First-principles data

- monoclinic Au2Cu8Ge [C2/m, #12]: r2SCAN+SOC formation energy 0.04 eV/atom
- orthorhombic CdGaNO (100) [Pca2_1, #29], t_film = 11.6 Å: HSE06 electron affinity 4.16 eV
- orthorhombic GaSeF [Pnnm, #58]: OFR2 mean electron effective mass 0.28 m_e
- monoclinic WNbCr2C3 [Cm, #8]: HSE06 computed band gap 0.00 eV
- monoclinic Y3Pt2Ga4 (110) [C2/m, #12], t_film = 7.9 Å: PBEsol work function 3.92 eV
- Cd3SbBr3 [Pm], Hg substituting for Cd (site 1 of 3), 1 in 12: r2SCAN+D3(BJ)-ATM substitution energy 0.59 eV
- monoclinic InGaNAs [Cm, #8], carbon dopant on a nitrogen site (next to 1 Ga and 3 In), site fraction 1/8: HSE06 (remark: doubtful: it includes the strain energy of another functional's geometry) substitution energy 1.87 eV
- monoclinic LaTaO4, lead dopant on a tantalum site, x_Pb = 25%: HSE06 computed widest gap near the Fermi level 2.047 eV, computed gap between filled and empty levels 1.735 eV, net spin moment of the cell 1 μB, largest spin moment on one atom 0.472 μB
- NbN [P-62m]: HSE06 density of states within about 0.4 eV of the Fermi level 0.101 states/eV per atom
- tetragonal Mg2In9Ga [P4/mmm, #123], zinc dopant on a magnesium site, site fraction 1/4: HSE06 substitution energy 0.54 eV
- cubic ScFeGa3 [Pm-3m, #221], zinc dopant on a gallium site (10-fold site), site fraction 1/18: r²SCAN substitution energy 0.22 eV
- orthorhombic ScBiO3 (100) [Pnma, #62], t_film = 5.8 Å: r2SCAN+D3(BJ) ionization energy 5.56 eV
- monoclinic Sc4GeTe4 (110) [C2/m, #12], t_film = 7.6 Å: r²SCAN surface energy 0.98 J/m2
- Rh2PtAl [I-4m2], Ge substituting for Al, 1 in 8: HSE03 density of states within about 0.4 eV of the Fermi level 0.819 states/eV per atom
- monoclinic Ag4SiGeTe6 [Cm, #8]: HSE06 computed band gap 0.99 eV
- tetragonal AgTlI2 [I4/mcm, #140]: GW (G₀W₀@r2SCAN) computed widest gap near the Fermi level 2.730 eV, computed gap between filled and empty levels 2.730 eV
- trigonal Ca9Sn3O2 [P-3m1, #164], cadmium dopant on a calcium site (14-fold site), site fraction 1/18: HSE06 computed gap between filled and empty levels 0.029 eV
- cubic Pd3In [Pm-3m, #221], antimony dopant on a palladium site, site fraction 1/24: HSE06 density of states within about 0.4 eV of the Fermi level 0.278 states/eV per atom
- monoclinic ZrMo2Se4Te2 [Cm, #8], 2D sheet, number of layers: 2: rVV10 (remark: doubtful) work function 5.06 eV
- tetragonal BaNbRhAs2 (100) [I-4m2, #119], t_film = 10.2 Å: HSE06 work function 3.93 eV
- rhombohedral AgCu3 [R-3m, #166], lithium dopant on a silver site, x_Li = 25%: mBEEF density of states within about 0.4 eV of the Fermi level 0.283 states/eV per atom
- orthorhombic MoNiB2 (001) [Pnma, #62], t_film = 13.4 Å: HSE06 work function 4.64 eV
- monoclinic Cd2MnSbO6 [C2/m, #12], copper dopant on a cadmium site, site fraction 1/8: AM05 (remark: not the ground state) net spin moment of the cell 15 μB, largest spin moment on one atom 3.593 μB
- tetragonal RuCo3CuAl3 [P4mm, #99], neutral ruthenium-on-aluminum antisite defect (next to 8 Al, 4 Co, 1 Cu and 1 Ru), 32-atom supercell, referenced to the pure elements: HSE06 (remark: doubtful: it includes the strain energy of another functional's geometry) formation energy -0.48 eV
- tetragonal CoAlGe (100) [P4/nmm, #129], t_film = 11.7 Å: rVV10+SOC (remark: doubtful: it includes the strain energy of another functional's geometry) surface energy 1.41 J/m2
- tetragonal Li2O [P4_2/mnm, #136]: GW (G₀W₀@PBEsol) computed band gap 5.41 eV; vs measured: Li2O (Fm-3m): band gap 8.0 eV
- orthorhombic CuGeO3 [Pmma]: optB86b-vdW (remark: not the ground state; doubtful) largest spin moment on one atom 0.026 μB
- monoclinic MoW3Te8 [Pm, #6]: HSE06+D3(BJ) (remark: doubtful: the cell's symmetry or starting geometry may have kept it from a lower structure) energy of mixing from MoTe2 and WTe2 in the P21/m structure -0.608 meV/atom
- orthorhombic SiS [Cmc2_1, #36], 2D sheet, number of layers: 4: r2SCAN+D3(BJ) mean distance to the nearest neighbour 2.151 Å, height between the outermost atoms 24.44 Å, mean spacing of the layers 6.795 Å
- tetragonal La2AuGa7 [P-4m2, #115], neutral vacancy on the gallium sublattice (site 1 of 5), 30-site supercell: r²SCAN mean outward shift of the defect site's first shell of neighbours -0.245 Å, largest shift of a host atom 0.245 Å
- tetragonal CuHg2AlS4 [I-4, #82]: PET-MAD-S 1.6 (machine-learned potential) volume 21.9 Å³/atom
- trigonal Co2Al2Ge [P-3m1, #164], neutral germanium-on-aluminum antisite defect, 30-atom supercell, referenced to the pure elements: MACE-MPA-0 (machine-learned potential) formation energy 0.39 eV